Calculated properties

Crystal & Space group & System & Theory & Remark & Result & experimental value \\
\hline
YHf3N4 & P63/mmc & neutral Hf vacancy (site 1 of 2), 48-atom cell & vdW-DF2 & - & DOS near EF (about ±0.4 eV) 0.251 states/eV per atom & - \\
O₄SnSr₂ & Cmce & (1 1 0) surface, 7.8 Å slab & GGA-PBEsol & - & calculated smallest direct gap 2.528 eV & bulk O4SnSr2 (Cmce): optical gap 4.6 eV (roughly, at an unstated temperature, by optical absorption) \\
BMo₄Si & P4/mcc & (1 0 1) surface, 7.4 Å slab & r²SCAN+SOC & - & calculated band gap 0.00 eV & - \\
ordered K₁.₅Na₀.₅FeO₄ & P-3m1 & cobalt substituting for iron (CoFe), 1/6 substitution & HSE & - & largest local spin magnetic moment μ_spin 1.491 μ_B & - \\
AgBiMg & F-43m & (1 1 0) surface, 11.7 Å slab & r²SCAN+SOC & - & vacuum work function 4.00 eV & - \\
ordered NaTaSe₀.₅S₁.₅ & P3m1 & - & PET-OMAD-S (machine-learned potential) & without LO-TO splitting & highest optical phonon frequency at Γ 365 1/cm & - \\
K2NbCl6 & P4/mnc & I substituting for Cl (1-fold site), 1 in 24 & r²SCAN+SOC & - & DOS near EF (about ±0.4 eV) 0.781 states/eV per atom & - \\
AgNCO & P21/m & - & rVV10 & - & electron effective mass 1.72 m₀ & - \\
RhTa & P2/m & (0 0 1) surface, 18.1 Å slab & r²SCAN & - & average nearest-neighbor distance 2.681 Å; film thickness (nucleus to nucleus) 16.05 Å; minimum interatomic distance 2.618 Å & - \\
C₃Cu₂S₃ & P-1 & - & DFT-LDA & doubtful: it includes the strain energy of another functional's geometry & ΔEf 0.00 eV per atom & - \\
NbRh & P4/mmm & Pb substituting for Nb, 1 in 16 & r²SCAN & - & DOS near EF (about ±0.4 eV) 0.779 states/eV per atom & - \\
CoIrSi₄ & P4/mmm & platinum substituting for iridium (PtIr), 1/4 substitution & BLYP & - & DOS near EF (about ±0.4 eV) 0.299 states/eV per atom & - \\
AsB₃NP & Cm & (0 1 0) surface, 7.4 Å slab & HSE & - & ionization energy 6.00 eV & - \\
HfZr3S8 & P2/m & I substituting for S (site 2 of 4), 1 in 24 & DFT-LDA & - & calculated largest Eg near the Fermi energy 0.891 eV; calculated HOMO-LUMO gap 0.000 eV & - \\
AgBiSr & F-43m & (1 1 0) surface, 5.0 Å slab & HISS+SOC & - & ionization energy 3.68 eV & - \\
Ba8AuAg3 & R-3m & neutral Ba vacancy (next to 3 Ag), 24-atom cell, from the pure elements & mBEEF & doubtful: it includes the strain energy of another functional's geometry & ΔEf 1.25 eV & - \\